1. wurtzite AlN, (10-10) biaxial strain, ε = +0.5%: revPBE+D3(BJ) atomic volume 10 Å^3/atom; vs observed: unstrained AlN (P63mc): volume 10.43 Å³/atom (diffraction)
2. TiTaNb2N4 [P4/mmm], at 6 GPa: PBE density of states N(E) averaged over approximately E_F ± 0.2 eV 0.454 states/eV per atom
3. V₃AgZn₈ [P4/mmm]: MACE-MPA-0 (machine-learned potential) bulk modulus K 115 GPa
4. Sn₄Hf₃GeN₈ [Pm], (100) biaxial strain, ε = +1%: PET-OMat-S (machine-learned potential) strain-induced change in total energy 1.173 meV atom⁻¹, half-trace of the in-plane stress tensor (compression negative) 1.090 GPa
5. GaAlPSb [R3m], (0001) biaxial strain, ε = +2%: PBE lowest zone-center optical phonon frequency (negative if imaginary) 70.39 cm-1
6. KRbSn₂O₃ [R-3m], (0001) biaxial strain, ε = +1.6%: HSE06@PBE calculated energy gap 1.6 eV
7. Ta₃WC₄ [R-3m]: PBEsol density of states N(E) averaged over approximately E_F ± 0.2 eV 0.338 states/eV per atom
8. WC-type NbN, (0001) biaxial strain, ε = +0.75%: LDA calculated energy gap 0.0 eV; vs observed: unstrained NbN (δ, cubic, Fm-3m): band gap 0 eV (a metal, no gap)
9. PbHgSSe [R3m]: PW91 ΔE_f -0.4 eV atom⁻¹
10. NbZr₃O₈ [R-3m]: PBEsol atomic volume 11 Å^3/atom
11. NiAg [R-3m]: MACE-MPA-0 (machine-learned potential) (remark: without LO-TO splitting) highest-frequency Γ mode without LO–TO splitting 211 cm-1
12. P, sheet: PBE ionization energy 5.1 eV